First-principles data

With DFT-r2SCAN, we obtain for Ru$_{5}$FeZr$_{2}$B$_{2}$ in P4/mbm a Drude plasma frequency of 2.39 eV, a Fermi velocity v$_{F}$ (rms) of 2.58 ×10⁵ m/s, a ρ$_{0λ}$ product of 23.9 ×10⁻¹⁶ Ω m², a lowest Drude plasma frequency of 2.08 eV, a largest principal value of ω$_{p}$ of 2.92 eV and a resistivity–mean free path product along the best axis of 16.6 ×10⁻¹⁶ Ω m².
Calculations on Sc$_{6}$NiS$_{4}$ in Cmcm with DFT-r2SCAN yield an optical reflectivity R at 450 nm of 35 %, an optical reflectivity R at 550 nm of 42 %, an optical reflectivity R at 633 nm of 50 % and an optical reflectivity R at 650 nm of 52 %.
Calculations on Zr$_{4}$C$_{3}$P in P6$_{3}$/mmc with DFT-r2SCAN yield an optical reflectivity R at 450 nm of 44 %, an optical reflectivity R at 550 nm of 43 %, an optical reflectivity R at 633 nm of 40 % and an optical reflectivity R at 650 nm of 40 %.
Calculations on Pt4GaSn in P4/mmm with DFT-r2SCAN yield an imaginary part of the dielectric constant due to interband transitions at 0.5 eV of 22, an imaginary part of the dielectric constant due to interband transitions at 0.75 eV of 13, an imaginary part of the dielectric constant due to interband transitions at 1 eV of 13, an imaginary part of the dielectric constant due to interband transitions at 1.25 eV of 14, an imaginary part of the dielectric constant due to interband transitions at 1.5 eV of 14 and an imaginary part of the dielectric constant due to interband transitions at 2 eV of 13.
Calculations on PtAgF$_{6}$ in C2/c with DFT-r2SCAN yield an effective mass of electrons of 8.30 m₀.
Calculations on LaFe6Al6 in Immm with DFT-r2SCAN yield an average QTAIM atomic volume of La of 19.9 Å³, an average QTAIM atomic volume of Fe of 16.5 Å³ and an average QTAIM atomic volume of Al of 12.2 Å³.
Calculations on LaScB$_{2}$O$_{6}$ in R-3 with DFT-r2SCAN yield a shortest B–O distance of 1.38 Å, a shortest Sc–O distance of 2.11 Å and a shortest La–O distance of 2.47 Å.
Calculations on Er$_{2}$C$_{3}$O$_{9}$ in I2$_{1}$3 with DFT-r2SCAN yield a shortest C–O distance of 1.27 Å and a shortest Er–O distance of 2.31 Å.
Calculations on Tl2ReO2F4 in C2/m with r2SCAN+rVV10 yield a ΔH$_{f}$ of -2.01 eV atom⁻¹.
Calculations on TaNb3Se8 in R-3m with r2SCAN+rVV10 yield a shortest Ta–Se distance of 2.59 Å and a shortest Nb–Se distance of 2.60 Å.
Calculations on MnMgBi$_{2}$Se$_{4}$Br$_{2}$ in C2/m with r2SCAN+rVV10 yield an electron effective mass m$_{n}$* (density of states) of 0.52 m₀, an effective density of states in the conduction band at 300 K of 9.5e+18 per cm³, an energy difference from the first conduction band to the next with the same spin of 0.41 eV, an effective mass of holes of 0.73 m₀, a m$_{dh}$* of 2.4 m₀ and an effective valence band density of states (300 K) of 9.5e+19 per cm³.
Calculations on SnSrSe$_{2}$ in P4/mmm with r2SCAN+rVV10 yield a dE_g/dP of -70.1 meV/GPa, a calculated slope of E$_{g}$ versus the natural logarithm of volume of 3.57 eV, a calculated direct band gap deformation potential ∂E$_{g}$,dir/∂ln V of 3.57 eV and a hydrostatic bulk modulus of 50.9 GPa.
Calculations on NbCr$_{3}$Cu$_{2}$S$_{8}$ in Pmna with DFT-r2SCAN yield a principal component of the electric field gradient at the copper site of -1.80 ×10²¹ V/m², a Cu quadrupolar asymmetry parameter η$_{Q}$ of 0.14, a magnitude of C$_{Q}$(Cu) of 9.60 MHz, a highest NQR transition frequency for Cu of 4.82 MHz, a principal component of the electric field gradient at the niobium site of 1.23 ×10²¹ V/m² and a Nb quadrupolar asymmetry parameter η$_{Q}$ of 0.73.
Calculations on Hg4SiS6 in Cc with DFT-r2SCAN yield an elastic stiffness C44 of 18.6 GPa, an elastic stiffness C55 of 16.4 GPa, an elastic stiffness C66 of 17.1 GPa, an elastic stiffness C15 of 1.6 GPa, an elastic stiffness C25 of 0.9 GPa and an elastic stiffness C35 of 4.8 GPa.
Calculations on Bi$_{2}$RhHo$_{6}$ in P-62m with r2SCAN+rVV10 yield a ΔH$_{f}$ of -0.76 eV atom⁻¹.
With DFT-r2SCAN, we obtain for Cu2ZnSiSe4 in I-4 an effective mass of electrons of 0.15 m₀.
Calculations on AlTi$_{3}$O in Pm-3m with DFT-r2SCAN yield an average QTAIM atomic volume of Ti of 12.3 Å³, an average QTAIM atomic volume of Al of 22.9 Å³ and an average QTAIM atomic volume of O of 9.5 Å³.
Calculations on Cu$_{3}$Y$_{3}$Sb$_{4}$ in I-43d with DFT-r2SCAN yield a shortest Cu–Sb distance of 2.65 Å and a shortest Y–Cu distance of 2.93 Å.
Calculations on C$_{10}$H$_{22}$MgO$_{2}$ in C2/c with r2SCAN+rVV10 yield a shortest H–C distance of 1.09 Å, a shortest C–O distance of 1.44 Å and a shortest Mg–O distance of 2.07 Å.
Calculations on ScCsCl$_{4}$ in Pbcn with DFT-HSE06 yield a calculated minimum direct band gap of 5.61 eV and a calculated E$_{g}$^SOC of 5.60 eV.
Calculations on RuTi$_{2}$S$_{4}$ in C2/m with DFT-r2SCAN yield a rigidity modulus of 67.3 GPa, a Young's modulus E of 170 GPa, a Poisson's ratio of 0.26, a crystal density of 4.73 g/cc, a hydrostatic bulk modulus of 117 GPa and an elastic anisotropy index Aᵁ of 0.49.
With DFT-r2SCAN, we obtain for YCo4 in I4/mmm a bulk elastic modulus of 134 GPa.
Calculations on Cs3BiPu2Te6 in C2/m with r2SCAN+rVV10 yield a principal component of the electric field gradient at the bismuth site of -9.04 ×10²¹ V/m², a Bi quadrupolar asymmetry parameter η$_{Q}$ of 0.11, a magnitude of C$_{Q}$(Bi) of 92.2 MHz and a highest NQR transition frequency for Bi of 15.4 MHz.
Calculations on MnTlSbI$_{6}$ in P312 with r2SCAN+U+rVV10 yield an effective mass of electrons of 0.72 m₀.
Calculations on HgTlKS$_{2}$ in P2/c with r2SCAN+rVV10 yield an electron effective mass along [010] of 0.35 m₀, an electron effective mass in a direction tilted 15 degrees from the perpendicular to the ab plane of 0.38 m₀ and an effective mass of electrons at an angle of 15° to the crystallographic a axis of 1.2 m₀.
With r2SCAN shifted to the HSE06 gap, we obtain for KB$_{21}$H$_{18}$ in C2 a n(0) of 1.87, an electronic dielectric constant of 3.48, an index of refraction at 589 nm of 1.90, a double refraction at long wavelengths of 0.122, a birefringence at 589 nm of 0.135 and an Abbe number V$_{d}$ of 33.
With r2SCAN shifted to the HSE06 gap, we obtain for OsK$_{2}$Rb$_{2}$O$_{4}$ in C2/m a n(0) of 1.86, an electronic dielectric constant of 3.46, an index of refraction at 589 nm of 1.94, a double refraction at long wavelengths of 0.184, a birefringence at 589 nm of 0.221 and a direct optical absorption onset E$_{onset}$ at 1 μm⁻¹ of 2.23 eV.
Calculations on V$_{2}$MnNa$_{2}$S$_{6}$ in C2/m with DFT-r2SCAN yield an average QTAIM atomic volume of Na of 9.3 Å³, an average QTAIM atomic volume of Mn of 9.4 Å³, an average QTAIM atomic volume of V of 9.5 Å³ and an average QTAIM atomic volume of S of 27.2 Å³.
With DFT-r2SCAN, we obtain for HfCuAgZn in F-43m a density of states at the Fermi level with spin-orbit coupling of 0.34 per eV per atom.
Calculations on AlCo$_{2}$ in Cmmm with DFT-r2SCAN yield an unscreened intraband plasma energy of 5.34 eV, a lowest bare plasma energy over all polarisations of 4.93 eV, a lowest bulk plasmon energy of 17.91 eV, a localised surface plasmon Q factor (−ε$_{1}$/ε$_{2}$) for 633 nm light of 0.44, a solar absorptance at zero transmittance of 40 % and a T$_{lum}$ (film thickness 10 nm) of 32 %.
With r2SCAN+rVV10, we obtain for C6H6 in Pbca a cell volume per atom of 9.2 Å3/atom. Experimentally, C6H6 (Pbca) has a volume of 10.30 Å³/atom (150 K, diffraction).
Calculations on PbRb$_{2}$Te$_{2}$ in P2$_{1}$/c with r2SCAN+rVV10 yield a cell volume per atom of 45.0 Å3/atom.